Computed values

At the DFT (PBE) level, Zr₂CaBaO₆ (Amm2, orthorhombic) shows a conduction-band effective mass of 0.75 m_e. According to DFT (PBEsol), Ga₃InN₄ (P4̄m2, tetragonal) has a computed energy band gap of 0.86 eV. Measurements on In0.25Ga0.75N (alloy, wurtzite, P63mc) find a band gap of 2.71 eV (film, spectroscopic ellipsometry).